First-principles data

crystal & symmetry & case & theory & remark & result & measured \\
\hline
Mg2PdGa3 & P63/mmc & (10-10) surface, 4.5 Å film & HSE06 & doubtful & E_vac − EF 3.9 eV & - \\
rhombohedral zirconium selenide ZrSe2 & #166 & ultrathin sheet, thickness 1 layer & r2SCAN+D3(BJ)-ATM & - & E_vac − E_VBM 6.0 eV & ZrSe2 (P-3m1): ionisation energy = 6.12 eV (single crystal, (001) face, photoemission) \\
AlGa3PSb3 & - & (11-20) surface slab, film thickness ~8 Å, plane indexed on the ordered lattice, Bi replacing the outermost Sb atoms & HSE06 & - & E_vac − E_VBM 4.8 eV & - \\
monoclinic Al6P5Sb(100) surface & #5 & slab thickness = 5.9 Å & HSE06 & - & average nearest-neighbour interatomic distance 2.365 Å; separation of the film's two opposite outermost atomic planes 4.285 Å; minimum distance between any two atoms 2.329 Å & - \\